First-principles data

crystal & symmetry & case & functional & result & experiment \\
\hline
FeOCl & Pmmn, no. 59 & - & r2SCAN+D3 & compression modulus 41 GPa & bulk modulus 45 GPa (FeOCl type, 6 K, XRD equation of state) \\
MnPS3 & C2/m, no. 12 & - & vdW-DF-cx & a 5.976 Å; unit-cell edge length b 10.364 Å; cell length c 6.695 Å; crystallographic angle β 107.07 deg & a = 6.077, b = 10.55, c = 6.805 Å (monoclinic layered, powder XRD, on the paper's own axes) \\
Cr2AlC MAX phase & P63/mmc & - & r²SCAN & average volume per atom 11.3 A^3/atom & - \\
rock-salt CsH & Fm-3m & - & HSEsol & calculated bandgap 3.04 eV & band gap 4.4 eV (at zero pressure) \\
Nowotny–Juza CdLiP & - & - & r²SCAN & a 6.095 Å & a = 6.087 Å (experimental value quoted from Pearson's Handbook) \\
ilmenite TiNiO3 & R-3, no. 148 & - & vdW-DF-cx & calculated direct gap E_g^dir 1.14 eV & - \\
BaMnO3 & P63mc & - & revPBE & heat of formation -2.17 eV per atom & - \\
MnBiO3 & C2/c, no. 15 & - & HSE06+D3 & magnetic moment per atom 0.80 Bohr magnetons per atom & saturation moment per atom 0.72 μB (monoclinic distorted perovskite, ceramic, 5 K, magnetometry) \\
Eu2ZnGe2OS6 & P-421m & - & B3LYP & magnetic moment per atom 1.17 Bohr magnetons per atom & - \\
Ag2MoO4 & Fd-3m & - & r2SCAN0 & a 9.300 Å & a = 9.312 Å (spinel (H1_1)) \\
half-Heusler SnNiTi & - & at the r2SCAN geometry & RPA & cohesive energy (E_c) 4.64 eV per atom & - \\
GdAs & Fm-3m, no. 225 & - & vdW-DF3-opt2 & calculated bandgap 0.00 eV & - \\
Ti3GeC2 MAX phase & - & - & HSE06+D3 & elastic stiffness constant C33 410 GPa; elastic stiffness constant C44 176 GPa; elastic stiffness constant C66 160 GPa & - \\
MgS & F-43m, no. 216 & - & OFR2 & heat of formation -1.47 eV per atom & MgS (Fm-3m): formation enthalpy -346 kJ/mol, or -1.793 eV/atom (298.15 K) \\
B19 PtTi & Pmma, no. 51 & - & r²SCAN & average volume per atom 15.5 A^3/atom & PtTi (Pm-3m): volume 16.26 Å³/atom (diffraction) \\
Re2P & Pnma & - & r2SCANh & modulus of elasticity in shear (isotropic) 210 GPa; E (polycrystalline average) 521 GPa; Poisson's ratio (polycrystalline average) 0.238; elastic stiffness constant C11 713 GPa; elastic stiffness constant C12 218 GPa; elastic stiffness constant C13 213 GPa & - \\